First-principles data

With r2SCAN+rVV10, we obtain for MoTiS2Se2 (P3m1) (remark: doubtful) a density of states N(E) averaged over approximately EF ± 0.2 eV of 0.148 states/eV per atom. Calculations on Na2MgZn (P63/mmc) (on the lattice of Na2MgCd) with PBEsol yield a density of states N(E) averaged over approximately EF ± 0.2 eV of 0.500 states/eV per atom. Calculations on AuBi2 (P6/mmm) with PBE yield a density of states N(E) averaged over approximately EF ± 0.2 eV of 0.495 states/eV per atom and a mean magnitude of the group velocity on the Fermi surface of 9.325 10⁵ m/s. With GFN1-xTB (tight binding), we obtain for alpha-Ga2O3 (R-3c) a Hill-averaged shear modulus GH of 24.72 GPa, a Young's modulus (Voigt–Reuss–Hill average) of 69.97 GPa and a relative energy vs. the C2/m polymorph of 115.8 meV atom⁻¹. Measurements on Ga2O3 (C2/m) find a shear modulus of 79.9 GPa (single crystal, resonant ultrasound spectroscopy). Measurements on Ga2O3 (R-3c) find a Young's modulus of 283.4 GPa (film, (0001) face, nanoindentation). Calculations on cubic perovskite CsPbBr3 with LDA yield a reciprocal of the direction-averaged inverse hole effective mass of 0.142 m₀. Measurements on CsPbBr3 (Pnma) find a hole mass of 0.24 m_e (single crystal, angle-resolved photoelectron spectroscopy). With PET-OMAD-S (machine-learned potential), we obtain for SnSi4Ge5 (Cm) an average volume per atom of 22 A^3/atom. With SevenNet-l3i5 (machine-learned potential), we obtain for BaMo2As2 (I4/mmm) a lowest optical phonon frequency at Γ (imaginary shown as negative) of 60.17 1/cm. Calculations on a sheet of SbNbC2 (uniaxial strain of -1.2% in the sheet plane, transverse to the shortest primitive vector) with GLLB-SC yield a calculated minimum direct energy gap of 2.258 eV. With PET-OMat-S (machine-learned potential), we obtain for CuAu-ordered Ga2PAs (P-4m2) (remark: without LO-TO splitting) a highest Γ-point phonon frequency of 332 1/cm. Calculations on PbZnS2 (P3m1) with PET-OMat-S (machine-learned potential) yield an E_form of -0.5 eV per atom. Calculations on Ba4MgZnAs4 (I222) with PET-OMat-S (machine-learned potential) yield a K0 of 36 GPa. Calculations on monoclinic GaAlO3 (C2/m) (applied [010]–[001] shear of +1.8%) with PBEsol yield an E(ε) − E(0) of 0.582 meV atom⁻¹ and a shear stress component of 1.032 GPa. With r2SCAN, we obtain for InAl2Sb3 (P3m1) a Debye characteristic temperature from elastic data of 258.9 K. Calculations on Mg3ZnO4 (C2/m) (+1% biaxial strain in the (001) plane) with PET-OMat-S (machine-learned potential) yield an E(ε) − E(0) of 1.728 meV atom⁻¹ and a direction-averaged in-plane stress σip (positive for tension) of 2.784 GPa. Calculations on Ga3Al2N5 (I-4m2) ([100] axis strained uniaxially by +2%) with HSE06+D3(BJ) yield a calculated band gap of 3.5 eV. Experiment gives Al0.4Ga0.6N (alloy, wurtzite, P63mc) a band gap of 4.22 eV (film, 295 K, optical transmission). With PBE+D4, we obtain for TlGaS2 (P-6m2) (remark: doubtful: the gap is so narrow that the bands may be inverted) a reciprocal of the direction-averaged inverse hole effective mass of 0.189 m₀. With PBE0@PBE, we obtain for CaCNSb (R3m) (at a pressure of 1.5 GPa) a calculated band gap of 1.3 eV. With PBEsol, we obtain for Sr2ZrHfO6 (Amm2) (input geometry with Cm symmetry) an E_form of -3.4 eV per atom. Calculations on GaNbO4 (Cmmm) (+0.5% biaxial strain in the (001) plane) with HSE06@PBE yield a calculated band gap of 3.5 eV. Calculations on ZnGeN2 (R3m) (+2% uniaxial strain along [0001]) with PBE+D3 yield an E(ε) − E(0) of 3.918 meV atom⁻¹ and a tension-positive uniaxial stress of 5.221 GPa. With PBE, we obtain for InAlO3 (R3) an effective mass of electrons of 0.28 m₀. Calculations on YIn2N3 (Immm) with PBEsol yield an aggregate shear-wave velocity VS of 3.561 km/s and a Debye characteristic temperature from elastic data of 499.3 K. With PBEsol, we obtain for Pt4Ni4Ge3Si5 (Pm) a shortest bond length from Ni to its first coordination sphere of 2.299 Å and a longest center-to-vertex distance in the Ni coordination polyhedron of 2.899 Å. Calculations on PdAu (I4/mmm) with WC (remark: doubtful: it includes the strain energy of another functional's geometry) yield an energy per atom referenced to the P4/nmm atomic arrangement of -17.11 meV atom⁻¹.